Calculated properties

Within r2SCAN+rVV10, GeAs4STe6 [P-3m1] is found to have a CBM effective mass of 0.19 mₑ.

intermetallic TiIrCoCu [No. 216] was studied in DFT-PBEsol, where its atomic volume equals 12.7 Å³/atom.

Within DFT-HSE06, intermetallic TiZrBi [No. 129] (in the ScZrBi lattice) is found to have a calculated electronic band gap of 0.00 eV.

Within rev-vdW-DF2, Nb2SSeTe2 [No. 156] (4% unlike-species pairs, P3m1 ordering) is found to have a density of states N(E) averaged over approximately EF ± 0.4 eV of 0.832 states/eV per atom and a ΔE relative to the P3m1 ordered structure (8% unlike pairs) of 11.49 meV/atom.

2H-VS2 was studied in DFT (LDA), where its density of states N(E) averaged over approximately EF ± 0.2 eV equals 0.966 states/eV per atom and its max. atomic spin moment ms equals 0.000 μ_B.

C4H6N4O3S2 [No. 2] (-1.5% equibiaxial strain in (100), other strain components zero) was studied in r2SCAN+D4 (remark: doubtful), where its CBM effective mass equals 3.08 mₑ.

Within DFT-r2SCAN, Al5B2P5As2 [No. 44] is found to have a CBM effective mass of 0.40 mₑ.

Cd2SnSe3S [No. 8] (+3.6% uniaxial deformation along [001]) was studied in DFT-PBEsol, where its atomic volume equals 28.3 Å³/atom.

AgH2OCl [No. 51] ((001) in-plane biaxial strain of -1%) was studied in DFT-HSE06, where its calculated direct band gap equals 2.949 eV and its median optical transition energy equals 10.37 eV.

intermetallic Cu3Bi [No. 194] (in the Cu3Sn lattice) was studied in optB88-vdW, where its density of states N(E) averaged over approximately EF ± 0.2 eV equals 0.263 states/eV per atom.

Within PET-MAD-S 1.6 (machine-learned potential), Pb3Si3N8 [P-6] (+0.8% biaxial strain in the (0001) plane) is found to have an E_strain of 1.123 meV/atom and a mean in-plane stress (negative in compression) of 1.605 GPa.

La2Ir3CuAl4 [P-4m2] was studied in optPBE-vdW, where its calculated electronic band gap equals 0.00 eV.

Within SevenNet-0+D3(BJ) (machine-learned potential), C6H8N2O4S [No. 11] is found to have an E_form of -0.56 eV atom⁻¹.

Within PET-OMat-S (machine-learned potential), Tm2PdPtAs2 (thulium palladium platinum arsenide) [No. 115] is found to have an E_form of -1.11 eV atom⁻¹.

Experimentally, Mn2As2O7 (C2/m) has a volume of 12.57 Å³/atom (295 K, diffraction). Within DFT-r2SCAN, thortveitite-type Mn2As2O7 (ferromagnetic order) is found to have an atomic volume of 12.7 Å³/atom.

Within HSE12, intermetallic VRe7 [No. 123] is found to have an atomic volume of 14.4 Å³/atom.